DFT results

At the RPBE level, bcc Fe shows a density of states within about 0.2 eV of the Fermi level of 0.994 states/eV per atom, a mean Fermi velocity of 3.780 10⁵ m/s, a spin polarisation near the Fermi level of 39.61 %, a largest spin moment on one atom of 2.254 μB, a Drude plasma energy (mean over directions) of 6.495 eV and a resistivity times mean free path, ρλ (mean over directions) of 5.650 10⁻¹⁶ Ω m². When it is measured, the ordered moment is 2.18 μB (for Fe, net of 3d and 4s parts, neutron diffraction) and the plasma energy is 4.09 eV (Drude fit by eye to infrared optical constants).
According to PBEsol, orthorhombic AsNbPTa (space group Imm2, orthorhombic) (ε_biax = +2.4% in the (001) plane, all other strains zero) has a density of states within about 0.2 eV of the Fermi level of 0.195 states/eV per atom.
According to rev-vdW-DF2, tetragonal Al₂Au (space group I4/mcm, tetragonal) (9 GPa) has a density of states within about 0.2 eV of the Fermi level of 0.339 states/eV per atom.
At the rev-vdW-DF2 level, tetragonal CdO₂Zn (space group P4mm, tetragonal) (fixed CdSnO₂ cell) shows a density of states within about 0.2 eV of the Fermi level of 0.165 states/eV per atom and a mean Fermi velocity of 3.782 10⁵ m/s.
At the AM05 level, trigonal SeTe₂Zn₃ (space group P3̄m1, trigonal) (remark: doubtful) shows a density of states within about 0.2 eV of the Fermi level of 0.358 states/eV per atom.
According to PBEsol, rhombohedral CMoTi (space group R3m, rhombohedral) has a density of states within about 0.2 eV of the Fermi level of 0.734 states/eV per atom and a mean Fermi velocity of 2.613 10⁵ m/s.
According to PBE, hexagonal Ba₂CuTe₃ (space group P6̄, hexagonal) has a density of states within about 0.2 eV of the Fermi level of 0.943 states/eV per atom.
At the optB86b-vdW level, a two-dimensional (2D) nanosheet of CuO₂Sn (+1.6% in-plane uniaxial strain perpendicular to the shortest lattice vector) (remark: doubtful) shows a density of states within about 0.2 eV of the Fermi level of 0.272 states/eV per atom.
According to PBEsol, orthorhombic AuGa₂Pb₂ (space group Aea2, orthorhombic) (fixed AuPb₂Sn₂ cell) has a density of states within about 0.2 eV of the Fermi level of 0.505 states/eV per atom.
At the LDA level, cubic BaN₃Sn (space group Pm3̄m, cubic) (3 GPa) shows a density of states within about 0.2 eV of the Fermi level of 1.017 states/eV per atom.
According to LDA, B2 PtSc (space group Pm3̄m, cubic) has a density of states within about 0.2 eV of the Fermi level of 0.590 states/eV per atom, a mean Fermi velocity of 7.666 10⁵ m/s, a shear modulus (Hill average) of 45.33 GPa, a Young's modulus (Hill average) of 124.4 GPa, an elastic constant C11 of 201.7 GPa and an elastic constant C12 of 142.7 GPa.
According to PBEsol, WMoNi2 (space group Pmm2) (+1.6% biaxial strain in the (100) plane) has a density of states within about 0.2 eV of the Fermi level of 0.853 states/eV per atom, an energy relative to the unstrained cell of 9.478 meV/atom and a mean in-plane stress, positive in tension of 7.601 GPa.
According to PBE, orthorhombic SiTi (space group Cmmm, orthorhombic) (uniaxial strain ∥ [010]: +1%) has a density of states within about 0.2 eV of the Fermi level of 0.604 states/eV per atom, an energy relative to the unstrained cell of 0.508 meV/atom and a uniaxial stress, positive in tension of 0.890 GPa.
At the SCAN level, orthorhombic HfS₄Sn (space group Cmmm, orthorhombic) ((001) biaxial strain, ε = +2%) (remark: doubtful) shows a density of states within about 0.2 eV of the Fermi level of 0.035 states/eV per atom.
At the AM05 level, cubic AgGeMnPt (space group F4̄3m, cubic) (fixed MnCoAgGe cell) shows a density of states within about 0.2 eV of the Fermi level of 0.378 states/eV per atom, a mean Fermi velocity of 5.226 10⁵ m/s, a spin polarisation near the Fermi level of 16.66 % and a largest spin moment on one atom of 3.501 μB.
According to PBEsol, hexagonal LaLi₃Mn₂ (space group P6/mmm, hexagonal) (remark: not the ground state) has a density of states within about 0.2 eV of the Fermi level of 0.929 states/eV per atom, a spin polarisation near the Fermi level of -37.50 % and a largest spin moment on one atom of 3.428 μB.
At the PBEsol level, monoclinic CoIrNi₂Si₄ (space group Pm, monoclinic) ((001) biaxial strain, ε = -3%) shows a density of states within about 0.2 eV of the Fermi level of 0.344 states/eV per atom, an energy relative to the unstrained cell of 24.71 meV/atom and a mean in-plane stress, positive in tension of -10.78 GPa.
According to r²SCAN, rhombohedral HfN₅NbTi₃ (space group R3m, rhombohedral) ((0001) biaxial strain, ε = -1%) has a density of states within about 0.2 eV of the Fermi level of 0.382 states/eV per atom.
According to r²SCAN, tetragonal AlCo₂Ir (space group P4/mmm, tetragonal) has a density of states within about 0.2 eV of the Fermi level of 0.593 states/eV per atom, a mean Fermi velocity of 4.200 10⁵ m/s, a spin polarisation near the Fermi level of -30.16 % and a largest spin moment on one atom of 1.468 μB.
At the r²SCAN level, rock-salt SiC (space group Fm-3m) shows a density of states within about 0.2 eV of the Fermi level of 0.084 states/eV per atom.
At the revPBE level, hexagonal Pd₂Si (space group P6₃/mmc, hexagonal) shows a density of states within about 0.2 eV of the Fermi level of 0.437 states/eV per atom.
According to SCAN, tetragonal Co₄Ni₃ (space group I4/mmm, tetragonal) has a density of states within about 0.2 eV of the Fermi level of 0.782 states/eV per atom, a spin polarisation near the Fermi level of -62.45 % and a largest spin moment on one atom of 1.901 μB.
At the LDA level, half-Heusler MnNiSb (space group F4̄3m, cubic) shows a density of states within about 0.2 eV of the Fermi level of 0.295 states/eV per atom, a mean Fermi velocity of 6.936 10⁵ m/s, a spin polarisation near the Fermi level of 57.66 % and a largest spin moment on one atom of 3.392 μB. As measured, it has an ordered moment of 3.85 μB (for Mn, XMCD sum rules).
According to r²SCAN, rhombohedral CuO₆Sn₂Zn (space group R3, rhombohedral) has a density of states within about 0.2 eV of the Fermi level of 0.456 states/eV per atom, a spin polarisation near the Fermi level of -99.92 % and a largest spin moment on one atom of 0.651 μB.